Q: What does r2SCAN+D4 give for Cs$_{2}$SiTe$_{4}$ in P-1?
A: The computed band gap is 1.49 eV.

Q: What does PBE0@PBE give for Sn2BiTaO6 in R-3 (on the lattice of Pb2BiTaO6)?
A: The computed smallest direct gap is 3.792 eV.

Task: estimate the r²SCAN result for an isolated sheet of HfSSe (-1% biaxial strain in its plane).
Answer: energy relative to the unstrained cell 2.677 meV/atom and mean in-plane stress, positive in tension -1.034 N/m

Q: What does SCAN give for wurtzite GaN in P63mc?
A: The volume is 11.7 Å³ per atom.
In the lab, it shows a volume of 11.52 Å³/atom (diffraction).

Q: What does PBEsol give for ordered Sn$_{0.1875}$Ge$_{0.8125}$ in P3m1 (remark: doubtful: it includes the strain energy of another functional's geometry)?
A: The energy of formation is 0.05 eV per atom.

Task: estimate the PBE+D3(BJ) result for ordered In$_{0.75}$Ga$_{0.25}$Te$_{0.5}$Se$_{0.5}$ in P3m1 (-3.6% biaxial strain in the (0001) plane).
Answer: lattice constant a 3.967 Å, lattice constant c 17.27 Å, density 5.836 g/cm³, mean distance to the nearest neighbour 2.668 Å, shortest distance from In to its first shell of neighbours 2.616 Å and longest distance from In to its first shell of neighbours 2.790 Å

Task: estimate the WC result for lead metasilicate in Pm-3m.
Answer: hole mass (harmonic mean over directions) 0.485 m_e

Task: estimate the mBJ result for IrLiCs$_{2}$C$_{6}$N$_{6}$ in Fm-3m (+2.4% biaxial strain in the (001) plane) (remark: doubtful).
Answer: hole mass (harmonic mean over directions) 2.496 m_e